Simulation summary

compound  symmetry  case  functional  remark  computed band gap [eV]  experiment
ordered W$_{0.5}$Mo$_{0.5}$SSe  Pm  -  r2SCAN+rVV10  -  0.95  W0.5Mo0.5SSe (alloy, P63/mmc): optical gap = 1.74 eV (nanostructure, UV-Vis absorbance)
Sc3InN4  P21/m  -  PBE  -  0.86  -
BiSbTe$_{3}$  R3m  two-dimensional crystal, 3 layers  PBE+D3(BJ)  -  0.34  -
ordered Sb$_{2}$Se$_{1.5}$Te$_{1.5}$  C2/m  -  HSE06+D4  doubtful: the step to a band edge, which was taken from another method's bands, may not hold here  0.00  Sb2Se1.5Te1.5 (alloy): optical gap = 0.09 eV (optical properties)
ordered BiSbS$_{1.5}$Te$_{1.5}$  C2/m  two-dimensional crystal, 1 layer  HSE06@PBE  -  1.20  -
Al$_{6}$AsPN$_{4}$  Cm  -  r2SCAN  -  2.67  -
WPb$_{2}$  P6$_{2}$22  (0001) surface plane, 5.1 Å film  optB86b-vdW  -  0.00  -
cubic BaZrO3  Pm-3m  -  PBEsol  -  3.17  band gap = 5.3 eV (cubic perovskite)
SrCaZnWO$_{6}$  Pc  -  HSE06  -  4.39  -
Cu$_{2}$FI  P3m1  -  PBE  -  0.00  -
hexagonal cadmium(II) sulfide  -  -  HSE06  -  2.15  band gap = 2.4 eV (295 K)
ordered GaP$_{0.2}$As$_{0.8}$  R3m  (11$\bar{2}$0) surface plane, 7.9 Å film  PBEsol  -  0.94  GaP0.2As0.8 (alloy, F-43m): band gap = 1.67 eV (polycrystal, 1e+17 carriers per cm³, 300 K, direct, electroreflectance)
InGa$_{2}$As$_{3}$  Cm  -  PBEsol+D3(BJ)  doubtful: the gap is so narrow that the bands may be crossed or inverted  0.07  -
scheelite-type strontium tungsten oxide  -  (001) surface plane, 11.8 Å film  optB86b-vdW  -  4.27  -
trigonal tellurium  P3$_{1}$21  (0001) surface plane, 9.9 Å film  HSEsol  -  0.00  bulk Te (P3121): band gap = 0.33 eV
anti-K2NiF4-type Ca$_{4}$As$_{2}$O  -  (100) surface plane, 6.7 Å film  r2SCAN+rVV10  -  0.00  -
argutite (germanium oxide)  -  -  HSE06@PBE  -  3.76  optical gap = 5.35 eV (rutile, direct-allowed transition)
In3Ga3Se2Te4  Cm  sheet, 1 layer  r2SCAN+D3(BJ)  -  1.63  -
ordered InTe$_{0.5}$S$_{0.5}$  -  two-dimensional crystal  r2SCAN+D3(BJ)  -  1.72  -
WGeSi  -  (110) slab, about 9 Å thick, with C for the outermost Ge  PBEsol  -  0.00  -
ordered Zr$_{0.5}$Ti$_{0.5}$Si$_{2}$  F222  (110) surface plane, 4.3 Å film  PBEsol  -  0.00  -
wurtzite indium mononitride  -  (11$\bar{2}$0) surface plane, 8.8 Å film  HSE06  -  1.20  bulk InN (P63mc): band gap = 0.7 eV (300 K, direct)
ordered ZnSe$_{0.5}$Te$_{0.25}$S$_{0.25}$  I$\bar{4}$2m  -  r2SCAN  -  1.88  -
Sc3Ga2N5  C2/m  (100) surface, 18.0 Å film  PW91  -  0.90  -